DFT results

At the r²SCAN+rVV10 level, a sheet of TaCo2Te3 (P21/m) (2 layers) shows an average nearest-neighbour interatomic distance of 2.562 Å, a thickness between the outermost atoms of 10.88 Å and an average layer-to-layer distance of 6.984 Å.
According to PBEsol+D3(BJ), a sulfur-for-arsenic substitution (S_As) (site 2 of 5) in InAl₅As₅Sb (No. 6) (1/20 substitution) has a computed largest eigenvalue gap in the neighborhood of the Fermi level of 0.822 eV and a computed electronic gap between occupied and empty levels of 0.000 eV.
At the vdW-DF-cx level, the (10-10) surface of Ca3Bi2Sb (P63/mcm) (7.2 Å film) shows a work function Φ of 3.3 eV.
According to r2SCAN meta-GGA, CoCuIn₂ (No. 191) has a unit-cell parameter a of 5.248 Å and a length of lattice vector c of 9.029 Å.
At the vdW-DF-cx level, Rb₄KI₅ (No. 139) shows an electron band mass of 0.34 m0.
According to DFT-LDA, a (100)-oriented surface of Ga₅P₂Sb₃ (No. 44) (8.3 Å thick layer) has an electron affinity χ of 4.2 eV.
According to HSE06 hybrid DFT, an iron-for-germanium substitution (Fe_Ge) in post-perovskite MgGeO₃ (No. 63) (1/6 substitution) (remark: doubtful: the run may have ended in a false, metastable or unconverged electronic or spin state) has a computed largest eigenvalue gap in the neighborhood of the Fermi level of 2.704 eV, a computed electronic gap between occupied and empty levels of 2.704 eV, a total spin magnetic moment of the cell of 2 μB and a largest local magnetic moment (spin contribution) of 2.047 μB. As measured, undoped MgGeO3 (Pbca) has an optical gap of 5.68 eV (polycrystal, 295 K, diffuse reflectance).
According to MACE-MPA-0 (machine-learned potential), YZnAl (No. 189) has a shear modulus (VRH average) of 42.43 GPa, a Hill Young's modulus E_H of 106.4 GPa, an elastic constant C11 of 115.5 GPa, an elastic constant C12 of 41.71 GPa, an elastic constant C13 of 54.77 GPa and an elastic constant C33 of 116.8 GPa.